## C2 Ge2 Si3 Sn1 (Pmm2)
PBEsol results
heat of formation: 0.4 eV per atom

## Al1 Ir2 W1 (Fm-3m)
PBEsol results
heat of formation: -0.1 eV per atom

## O8 Ti1 V3 (Cmmm)
PBE results
heat of formation: -2.5 eV per atom

## Sc2Te3 (R-3m)
SevenNet-l3i5+D3(BJ) (machine-learned potential) results
heat of formation: -1.2 eV per atom

## Ba2 La1 O6 Ta1 (Amm2)
SevenNet-0 (machine-learned potential) results
heat of formation: -3.0 eV per atom

## Ba1 O6 Sr1 Zr2 (P4/mmm)
PBEsol results
heat of formation: -3.4 eV per atom

## PdNiSn2 (Pmc21)
PBEsol results
remark: doubtful: it includes the strain energy of another functional's geometry
heat of formation: -0.3 eV per atom

## As2 C1 Ca3 V1 (P-6m2)
PBE results
heat of formation: -0.3 eV per atom

## Ge2 O6 Sn1 Ti1 (R3m)
MACE-MPA-0 (machine-learned potential) results
heat of formation: -1.9 eV per atom

## Ta4NiS8 (P-3m1)
PBE+D3(BJ) results
heat of formation: -1.1 eV per atom

## Co1 Pt1 Ru1 Si6 (I4mm)
PBE results
heat of formation: -0.4 eV per atom

## Mg3 Sb2 (P-3m1)
BLYP+D3(BJ) results
heat of formation: -0.4 eV per atom
measured: formation enthalpy -68.1 kcal/mol, or -0.591 eV/atom

## ordered SnS1.75Se0.25 (P3m1)
PET-MAD-S 1.6+D3(BJ) (machine-learned potential) results
heat of formation: -0.6 eV per atom

## Hf2 N3 Ti1 (C2/c)
PET-OMAD-S (machine-learned potential) results
heat of formation: -1.9 eV per atom

## Ta3NiSi4 (Pm)
r²SCAN results
heat of formation: -0.3 eV per atom

## rutile HfO2
PBE results
heat of formation: -3.5 eV per atom
measured: HfO2 (monoclinic, P21/c): formation enthalpy -1144.7 kJ/mol, or -3.9547 eV/atom (298 K)

## Co1 Ir2 Ni1 Si4 (Pm)
MS2 results
remark: doubtful: it includes the strain energy of another functional's geometry
heat of formation: -0.5 eV per atom

## SnSiC2 (P63mc)
SCAN results
remark: doubtful: it includes the strain energy of another functional's geometry
heat of formation: 0.4 eV per atom

## ScFe2Al10 (Cmcm)
PBE results
heat of formation: -0.3 eV per atom

## Co6 Li1 N4 (P-6m2)
PBE results
remark: doubtful
heat of formation: 0.3 eV per atom

## Ba1 O9 Sr2 Ti3 (Cmmm)
WC results
heat of formation: -3.5 eV per atom

## PbSnHfZrO6 (F-43m)
PBEsol results
heat of formation: -2.5 eV per atom

## Ta2WCN2 (Pm)
AM05 results
remark: doubtful: it includes the strain energy of another functional's geometry
heat of formation: -0.7 eV per atom

## Cr3 Ge1 (Pm-3m)
MACE-MPA-0 (machine-learned potential) results
heat of formation: 0.1 eV per atom

## ordered Zr0.5Ti0.5O2 (Pmmn)
PBE results
heat of formation: -3.1 eV per atom
measured: ZrTiO4 (Pbcn): formation enthalpy -2024.1 kJ/mol (298 K)

## Hf1 Si8 Ti2 V1 (C222)
LAK results
remark: doubtful: it includes the strain energy of another functional's geometry
heat of formation: -0.4 eV per atom

## cobalt blue (CoAl2O4)
PBEsol results
remark: doubtful: it includes the strain energy of another functional's geometry
heat of formation: -2.4 eV per atom
measured: formation enthalpy -1948.9 kJ/mol (298 K)

## Ge4 Pb1 (I-4m2)
r²SCAN results
remark: doubtful: it includes the strain energy of another functional's geometry
heat of formation: 0.2 eV per atom

## Al1 Bi2 O6 Ti1 (Amm2)
PBE results
remark: doubtful: it includes the strain energy of another functional's geometry
heat of formation: -2.0 eV per atom

## A15 Mo3Ga
PBE results
remark: doubtful: it includes the strain energy of another functional's geometry
heat of formation: -0.2 eV per atom
measured: formation enthalpy -66.4 kJ/mol (powder, high-temperature direct synthesis calorimetry)

## Nb2VRe (P2/m)
r²SCAN results
remark: doubtful: it includes the strain energy of another functional's geometry
heat of formation: -0.2 eV per atom

## C1 Lu1 N1 (C2/m)
r2SCAN+SOC results
remark: doubtful: it includes the strain energy of another functional's geometry
heat of formation: -0.7 eV per atom